Calculated properties

1. AlAsGaN (112̄0) in P3m1, 3.6 Å film: rev-vdW-DF2 electron affinity 3.3 eV
2. CsI₂Tl (101̄0) in P3̄m1, 13.5 Å film: HSE06@PBE electron affinity 2.5 eV
3. ordered In₀.₂Ga₀.₈P (112̄0) in R3m, 3.9 Å film: GGA-PBEsol electron affinity 3.8 eV
4. 2H-CuAlO2 in P63/mmc, (11-20) surface, 7.1 Å film: LDA electron affinity 3.5 eV
5. t-tellurium (0001), 6.0 Å film: GGA-PBE electron affinity 4.8 eV; vs measured: Te (P3121): electron affinity = 4.6 eV
6. α-SnSe in Pnma, sheet, 1 layer: HSE06@PBE electron affinity 3.2 eV; vs measured: SnSe (orthorhombic (GeS-type, Pnma)): electron affinity = 4.03 eV ((100) face, photoemission plus optical absorption)
7. Cs2Au2Br3Cl3 in Fmm2, (110) surface, 12.0 Å film: GGA-PBE (remark: doubtful: the k-mesh, or the interpolation on it, may be too coarse) electron affinity 5.4 eV
8. chlorargyrite (silver chloride), (001) surface plane, 8.4 Å film: GGA-PBEsol electron affinity 4.6 eV; vs measured: AgCl (Fm-3m): electron affinity = 3 eV
9. alpha-cristobalite-like carbon dioxide (001), 5.6 Å film: r²SCAN electron affinity 3.5 eV
10. Ge₃Si₂Sn (010) in Imm2, 18.0 Å film, hydrogen-capped: LDA electron affinity 3.8 eV
11. Al₄GeO₈ (001) in C2/m, 22.7 Å film: GGA-PBE electron affinity 4.6 eV
12. ordered Sr₀.₅Ca₀.₅H₂ (100) in Pmn2₁, 7.5 Å film: optB88-vdW electron affinity 1.1 eV